First-principles data

| Formula | Symmetry | Case | Functional | Remark | Result | experimental value |
|---|---|---|---|---|---|---|
| rhombohedral O12 Sc6 W1 | R3̄ | - | HSE06 | - | theoretical direct gap Eg^dir 4.84 eV; theoretical electronic band gap Eg with SOC included 4.61 eV | - |
| Zn3WN4 | Pmn21 | neutral N vacancy, N-rich | r2SCAN | - | formation energy 3.35 eV | - |
| monoclinic Al1 Li1 Mg1 Se3 | Cm | - | r2SCAN | - | density ρ 3.38 g/cc; formation energy with respect to competing phases 25 meV per atom; cohesion energy 3.72 eV atom⁻¹ | - |
| monoclinic Fe7 Ge3 | C2/m | - | r²SCAN+rVV10 | - | shear modulus G 56 GPa; Young's modulus E 149 GPa | - |
| cubic Cu1 Fe1 O6 Sr2 | Fm3̄m | - | r2SCAN | - | E_f -1.92 eV atom⁻¹ | - |
| tetragonal Ni1 Ti1 Y1 | P4/nmm | species: H2 | r2SCAN | - | energy released on H₂ uptake 2.28 eV per molecule; first-step H₂ uptake by mass 1.03 % | - |
| monoclinic Cr1 Rh2 Te4 | C2/m | - | r2SCAN | - | B0 64 GPa | - |
| monoclinic gadolinium calcium oxyborate (Ca₄GdO(BO₃)₃) | Cm | - | HSE06 | - | V/N 12.6 A^3/atom | volume = 12.49 Å³/atom (diffraction) |
| trigonal Ba1 Mg2 O8 V2 | P3̄ | - | r²SCAN+U | - | E_f -2.83 eV atom⁻¹ | - |
| In4SiS4 | Pa-3 | (111) surface | r2SCAN | - | specific surface energy 0.59 J m-2 | - |
| Zr4V4Ni3Ru | Amm2 | (100) surface | BEEF-vdW, on RPBE's structures | - | adsorption energy ΔE_ads of CO calculated with the BEEF-vdW functional -2.64 eV | - |
| Ti2Ga | P63/mmc | (11-20) surface | r2SCAN | - | r²SCAN ΔE_ads(F) -2.966 eV | - |
| orthorhombic Cd2 S1 Se2 Zn1 | Cmc2₁ | Mgᵢ | r²SCAN+rVV10 | with one Cd atom pushed out of its site, with the framework broken | binding energy for single-Mg insertion -1.08 eV | - |
| Zr2GaC | P63/mmc | interstitial Ni | r2SCAN | - | binding energy for single-Ni insertion 0.70 eV; volume change on inserting one Ni atom 3.1 Å3; change in total magnetic moment of the cell on adding one Ni atom 0.00 μ_B | - |
| tetragonal nickel tantalate (NiTa₂O₆) | P4₂/mnm | - | r2SCAN | - | density ρ 8.45 g/cc; formation energy with respect to competing phases -32 meV per atom; cohesion energy 6.87 eV atom⁻¹ | - |
| tetragonal Pd4 Se1 | P4̄2₁c | - | r2SCAN | - | density ρ 10.60 g/cc; formation energy with respect to competing phases -8 meV per atom; cohesion energy 3.96 eV atom⁻¹; DOS at the Fermi level 0.45 per eV per atom | density = 10.74 g/cm³ (pycnometry) |